DFT results

At the r2SCAN meta-GGA level, Ti3B4N (space group R-3m) shows a crystal density of 4.75 g/cm3, an E_compound − E_competing phases of 54 meV/atom, a cohesive energy per atom of 6.72 eV atom⁻¹ and a N(E_F) of 0.34 per eV per atom.

At the r2SCAN+rVV10 level, orthorhombic PbYMn2Te8 (space group Pmma, no. 51) (wavelength: 633, thickness: 10) shows a lowest plasma energy E_p over electric-field directions of 0.27 eV, an intermediate principal plasma energy normalized to the largest of 0.96, a power reflection coefficient at 633 nm of 39 %, a plasmonic figure of merit −ε′/ε″ at 633 nm of 0.00, a perceptual lightness L* of 63 and an a* (+ red, − green) of 7.

According to HSE06 hybrid DFT, orthorhombic magnesium tin nitride (space group Pmc21, no. 26) has a calculated bandgap energy of 2.17 eV. Experiment gives MgSnN2 (alloy, Fm-3m) a band gap of 2.3 eV.

At the r2SCAN+rVV10 level, BiSbTe4 (space group Cm) shows a shear modulus μ of 11 GPa and a Young's modulus E of 28 GPa.

At the Boltzmann equation in r2SCAN level, hexagonal ScTa3S6 (space group P63/mcm, no. 193) (temperature: 300) shows a mean relative phonon linewidth at room temperature (BTE, r2SCAN) of 0.41 % and a fraction of the phonon thermal conductivity carried by interband tunneling at room temperature (r2SCAN BTE) of 0.60 %.

According to r2SCAN meta-GGA, orthorhombic Rb2Hg3Se2S2 (space group Pbcn, no. 60) has a mean atomic volume of 30.0 Å3/atom.

According to linear response in r2SCAN, monoclinic HgSn3SbAs (space group P21/m, no. 11) has an electron-phonon coupling constant of 1.00.

According to HSE06 hybrid DFT, orthorhombic Sb2Se3 (space group Pnma) has a smallest vertical energy difference, up to 5 eV, between the electron band and the next band near the conduction band edge in HSE06 of 0.00 eV and a m*_max over both carrier types and all directions (HSE06) of 3.46 m₀.

At the r2SCAN+rVV10 level, monoclinic NaGeNbO5 (space group P21/c, no. 14) shows a net spin moment of 0.00 μB/atom.

According to HSE06 hybrid DFT, trigonal LiGaN (space group P-3m1, no. 164) has a calculated E_g (direct) of 2.83 eV.

At the r2SCAN+rVV10 level, orthorhombic RbLi2I3 (space group Imm2, no. 44) shows a crystal density of 3.77 g/cm3, an E_compound − E_competing phases of 15 meV/atom and a cohesive energy per atom of 2.88 eV atom⁻¹.

According to r2SCAN meta-GGA, monoclinic KBaYS3 (space group C2/m, no. 12) has an enthalpy of formation of -2.23 eV atom⁻¹.

At the r2SCAN+rVV10 level, the monoclinic Ta4As3 (301) surface (space group C2/m, no. 12) shows a surface energy of 1.06 J/m^2.

According to r2SCAN+rVV10, cubic AgCd (space group Pm-3m, no. 221) has an enthalpy of formation of -0.07 eV atom⁻¹. When it is measured, the formation enthalpy is -10.9 kJ/mol (298 K).

At the HSE06 hybrid DFT level, cubic VIrGe (space group F-43m, no. 216) shows a calculated E_g (direct) of 1.91 eV and a crystal density of 10.88 g/cm3.

According to r2SCAN meta-GGA, orthorhombic tin(II) tungstate has a shear modulus μ of 44 GPa and a Young's modulus E of 111 GPa.

According to r2SCAN meta-GGA, LiTi6C5O2 (space group R-3m) has a net spin moment of 0.00 μB/atom.

According to r2SCANh, of the electrons alone, at long wavelengths, rhombohedral CuSiAsS (space group R3m, no. 160) has a n_max − n_min of 0.021 and a real part of the refractive index of 3.023.

According to DFT (PBEsol), tetragonal Zr4MoSi3 (space group I4/mcm, no. 140) has a crystal density of 6.39 g/cm3, an E_compound − E_competing phases of 22 meV/atom and a N(E_F) of 0.51 per eV per atom.

At the r2SCAN meta-GGA level, the hexagonal CaCu4Au (11-20) surface (space group P-6m2, no. 187) shows an electron work function of 3.94 eV.

According to r2SCAN meta-GGA, cubic Zn2Pt3O8 (space group P4332, no. 212) has a mean atomic volume of 11.7 Å3/atom.

According to r2SCAN+rVV10, InBi3 (space group R-3m) has a compression modulus of 52 GPa.

According to r2SCAN meta-GGA, monoclinic Ta4Nb2C5 (space group C2/m, no. 12) has a net spin moment of 0.00 μB/atom.

According to Boltzmann equation in PET-MAD, on a structure that the potential relaxed and DFT didn't, orthorhombic Zn3WN4 (space group Pmn21, no. 31) (temperature: 300) has a mean lattice thermal conductivity κ_L at room temperature (BTE, machine learning potential) of 44.47 W/(m·K), a κ_L along the highest-κ_L direction (BTE, MLIP, 300 K) of 46.66 W/(m·K), a smallest eigenvalue of κ_lat (ML potential, phonon BTE, T = 300 K) of 41.27 W/(m·K), a κ_L anisotropy (max/min) at room temperature from the phonon BTE with an ML potential of 1.13, a MLIP-BTE average κ_lat at room temperature with no isotope scattering of 51.36 W/(m·K) and an average phonon linewidth as a percentage of frequency at room temperature from a BTE calculation with a machine learning potential (MLP) of 0.59 %.